SrH$_{2}$CdO$_{2}$Cl$_{2}$ (P3m1, #156) by mBEEF -> m$_{e}$* 0.54 m_0
VHf2WC4 (Pmmm) by mBEEF (remark: doubtful: it includes the strain energy of another functional's geometry) -> E$_{f}$ -0.49 eV per atom
Mo4ZnC2P (P-6m2) by HSE06 -> E$_{f}$ -0.13 eV per atom
B$_{2}$PAs (Pmc2$_{1}$, #26), +1.2% biaxial strain in the (001) plane by MN12-SX -> computed E$_{g}$ 1.37 eV
Mo$_{6}$N (molybdenum nitride) (P$\bar{3}$1m, #162) by HSE12s -> computed E$_{g}$ 0.00 eV
KOsF$_{6}$ (potassium osmium fluoride) (R$\bar{3}$, #148) by MS0 -> E$_{f}$ -2.06 eV per atom
Ag, +1.5% biaxial strain in the (110) plane by EAM (force field) -> atomic volume 17.4 A^3/atom [measured: unstrained Ag (Fm-3m): volume = 16.87 Å³/atom (diffraction)]
K$_{2}$Li$_{3}$I$_{5}$ (potassium lithium iodide) (C2/m, #12), +5.4% shear strain between [001] and [010] by DD-RSH-CAM+SOC -> computed direct band gap 5.801 eV
SrS$_{3}$ (strontium sulfide) (P$\bar{4}$2$_{1}$m, #113) by r2SCAN+D3(BJ) -> atomic volume 22.0 A^3/atom
intermetallic Ni$_{2}$Fe$_{3}$ (Immm, #71) by HSE06 (remark: doubtful: it relaxed to a cell whose proportions differ from the given one's by over 8%) -> net spin moment 2.14 μB per atom [measured: Fe0.6Ni0.4 (alloy, Fm-3m): saturation moment per atom = 1.82 μB]
lonsdaleite Ge, -1.2% biaxial strain in the (11-20) plane by Tersoff (force field) -> strain energy per atom 3.674 meV atom⁻¹, half-trace of the in-plane stress tensor (compression negative) -2.213 GPa
Pb6CdSe7 (I4/mmm) by PET-OMAD-S (machine-learned potential) -> G$_{VRH}$ 21.05 GPa, Young's modulus (Voigt–Reuss–Hill average) 55.05 GPa, C$_{11}$ 76.13 GPa, C$_{12}$ 52.73 GPa, C$_{13}$ 12.78 GPa, C$_{33}$ 120.8 GPa
fluorite-type SrCl$_{2}$, -3% biaxial strain in the (001) plane by PBEsol (remark: without LO-TO splitting) -> highest phonon wavenumber at q = 0 (without LO–TO splitting) 203 cm-1
intermetallic Cu$_{2}$Co$_{2}$PtNi (P4/mmm, #123), +1% biaxial strain in the (001) plane by r2SCAN -> density of states within about 0.2 eV of the Fermi energy 0.724 states/eV per atom, spin polarisation near the Fermi level -52.91 %, highest spin magnetic moment among all atomic sites 2.058 μ_B, strain energy per atom 1.768 meV atom⁻¹, half-trace of the in-plane stress tensor (compression negative) 2.119 GPa
brownmillerite-type Ca$_{2}$Al$_{2}$O$_{5}$ by r2SCAN0 -> atomic volume 11.1 A^3/atom
Hf$_{4}$Ir$_{4}$BiSb$_{3}$ (hafnium iridium bismuth antimonide) (P$\bar{4}$3m, #215) by PBEsol -> birefringence (n$_{e}$ − n$_{o}$) 0.000